PBEsol gives monoclinic Sr₂N₂H (space group C2/c) a cell volume per atom of 17.4 Å³ per atom.

r²SCAN predicts that TaNbBi2 (space group Pmm2) (-1% biaxial strain in the (010) plane) has a cell volume per atom of 22.8 Å³ per atom.

Measurements on unstrained PdTe (P63/mmc) find a volume of 21.17 Å³/atom (diffraction). PBEsol predicts that kotulskite (palladium monotelluride) (-2.25% uniaxial deformation along [0001]) has a cell volume per atom of 20.8 Å³ per atom.

HSE06 gives rhombohedral YTi₃Al₈ (space group R3m) a cell volume per atom of 16.9 Å³ per atom.